formula & symmetry & case & functional & mean atomic volume [Å³/atom] & experiment \\
\hline
FeNb6Rh & Pm-3, #200 & - & BEEF-vdW & 17 & - \\
spinel cadmium chromium sulfide & Fd-3m, #227 & - & MACE-MPA-0 (machine-learned potential) & 20 & volume 19.05 Å³/atom (diffraction) \\
Be4P3Rb & R-3m, #166 & - & PBEsol & 16 & - \\
As2BiNi2Sb & P21, #4 & - & optPBE-vdW & 20 & - \\
AgAuPt3 & Cm, #8 & Cm order & PET-MAD-S 1.6 (machine-learned potential) & 16 & - \\
Hg3Se3Te4Zn4 & R3m, #160 & -1% biaxial strain in the (0001) plane & PBEsol & 28 & - \\
MnS2Te & R-3m, #166 & -1% biaxial strain in the (0001) plane & CHGNet 0.3.0 (machine-learned potential) & 19 & - \\
RbTe & P-62m, #189 & at 0.5 GPa & r2SCAN & 47 & - \\